DFT results

## TiTaS4 (space group Cc)
r²SCAN results
cell volume per atom: 20.9 Å3/atom

## NaLi2In3Rh4F24 (space group #148)
r²SCAN results
cell volume per atom: 12.6 Å3/atom

## CsCl-type RbBr (space group Pm-3m)
PBEsol results
cell volume per atom: 33.8 Å3/atom
experimental value: RbBr (Fm-3m): volume = 40.65 Å³/atom (diffraction)

## calcium orthotellurate (space group #163)
r²SCAN results
cell volume per atom: 14.3 Å3/atom

## rutile hafnia (space group #136)
r²SCAN results
cell volume per atom: 12.5 Å3/atom
experimental value: HfO2 (P21/c): volume = 11.53 Å³/atom (diffraction)

## Lu2Zr11C12 (space group P-1)
r²SCAN results
cell volume per atom: 13.8 Å3/atom

## Hg13Te2 (space group #164)
r2SCAN+rVV10 results
cell volume per atom: 28.3 Å3/atom

## MgHg2 (space group #164)
r2SCAN+U+rVV10 results
cell volume per atom: 21.9 Å3/atom
experimental value: MgHg2 (I4/mmm): volume = 21.60 Å³/atom (diffraction)

## Ce(CO3)(OH)2 (space group #4)
r2SCAN+rVV10 results
cell volume per atom: 9.4 Å3/atom

## half-Heusler TaRuSb
r2SCAN+rVV10 results
cell volume per atom: 19.3 Å3/atom

## D019 lanthanum trialuminide
PBEsol results
cell volume per atom: 21.7 Å3/atom

## 9R-silicon carbide
HSE06 results
cell volume per atom: 10.3 Å3/atom
experimental value: SiC (P3m1): volume = 10.33 Å³/atom (diffraction)